Simulation summary

BaZnF$_{4}$ (Cmc2$_{1}$) by HSE06+D3 -> volume per atom 14.7 Å³ per atom [observed: volume 14.83 Å³/atom (150 K, diffraction)]
tetragonal zircon BiVO$_{4}$ (I4$_{1}$/amd) by PBE+D3 -> formation energy from the elements -1.98 eV atom⁻¹
A15 Cr$_{3}$Ir by vdW-DF2 -> formation energy from the elements -0.06 eV atom⁻¹
defect stannite HgIn$_{2}$Te$_{4}$ by r²SCAN -> computed E$_{g}$ 0.83 eV [observed: band gap 0.9 eV (defect stannite, single crystal, 300 K, direct, E perpendicular to c, electroreflectance)]
CuAl$_{2}$O$_{4}$ spinel by vdW-DF3-opt2 -> spin moment at the Cu site 0.61 μ_B
CsGdHgSe$_{3}$ (Cmcm) by HSEsol -> spin moment at the Gd site 7.01 μ_B
wolframite-type MnMoO$_{4}$ (P2/c) by r2SCAN+D3 (remark: D3 may have made this false) -> volume per atom 11.1 Å³ per atom [observed: MnMoO4 (C2/m): volume 14.23 Å³/atom (diffraction)]
MnB4 (P21/c) by HSEsol -> elastic constant C$_{33}$ 574 GPa, elastic constant C$_{44}$ 272 GPa, elastic constant C$_{66}$ 280 GPa
LuCo$_{3}$ (R$\bar{3}$m) by MS2 -> spin moment at the Lu site 0.09 μ_B, spin moment at the Co site 0.78 μ_B
Pb$_{3}$BiV$_{3}$O$_{12}$ (Cc), r2SCAN-optimized structure by B3LYP -> computed E$_{g}$ (direct) 4.21 eV
InN by MS2 -> unit cell dimension a 3.546 angstrom, unit-cell edge length c 5.723 angstrom [observed: a = 3.533, c = 5.693 Å (300 K)]
NaBa$_{2}$Cu$_{3}$S$_{5}$ (C2/m) by r²SCAN -> unit cell dimension a 16.584 angstrom, lattice parameter b 5.537 angstrom, unit-cell edge length c 10.437 angstrom, angle between the a and c axes 98.49 degrees